{"formula": "IrPdV14", "sg": "Pm-3m", "xc": "HSE", "average volume per atom [Å³ per atom]": 13.1}
{"formula": "NiRhBa2", "sg": "R3m", "xc": "r²SCAN", "average volume per atom [Å³ per atom]": 34.1}
{"formula": "Co6Ru3In2MgC3", "sg": "C2/m", "xc": "PET-OMat-S (machine-learned potential)", "average volume per atom [Å³ per atom]": 12.0}
{"formula": "WMoSi2C4", "sg": "P3m1", "xc": "r²SCAN", "average volume per atom [Å³ per atom]": 11.5}
{"formula": "Sn2Ru3Sc", "sg": "P-3m1", "xc": "r²SCAN", "average volume per atom [Å³ per atom]": 16.2}
{"formula": "RbCl2", "sg": "I4/mmm", "xc": "SevenNet-l3i5+D3(BJ) (machine-learned potential)", "average volume per atom [Å³ per atom]": 34.0}
{"formula": "RhNb5", "sg": "P2/m", "xc": "MACE-MPA-0 (machine-learned potential)", "average volume per atom [Å³ per atom]": 17.4}
{"formula": "SrPd2Bi", "sg": "Pna21", "xc": "GGA-PBEsol", "average volume per atom [Å³ per atom]": 22.9}
{"formula": "cobalt digermanide (CoGe2)", "sg": "I4/mcm", "xc": "GGA-PBEsol", "average volume per atom [Å³ per atom]": 13.5}
{"formula": "SnO2", "sg": "P6322", "xc": "SevenNet-0 (machine-learned potential)", "average volume per atom [Å³ per atom]": 24.6, "observed": "SnO2 (P42/mnm): volume = 11.92 Å³/atom (diffraction)"}
{"formula": "Al4PtCo2Ru", "sg": "R-3m", "xc": "GGA-PBEsol", "average volume per atom [Å³ per atom]": 12.5}
{"formula": "PdRb2F6", "sg": "Fm-3m", "xc": "HSE", "average volume per atom [Å³ per atom]": 18.4, "observed": "volume = 17.48 Å³/atom (diffraction)"}
{"formula": "MgNi3PdAg4", "sg": "Imm2", "xc": "BEEF-vdW", "average volume per atom [Å³ per atom]": 15.6}
{"formula": "Pt", "sg": "Fm-3m", "xc": "MEAM (force field)", "average volume per atom [Å³ per atom]": 15.0, "observed": "volume = 15.09 Å³/atom (diffraction)"}
{"formula": "ordered Hf2CoNiSi2.5Ge1.5", "sg": "Cm", "xc": "SevenNet-l3i5 (machine-learned potential)", "average volume per atom [Å³ per atom]": 15.1}
{"formula": "LaYInGa", "sg": "F-43m", "xc": "r²SCAN", "average volume per atom [Å³ per atom]": 26.8}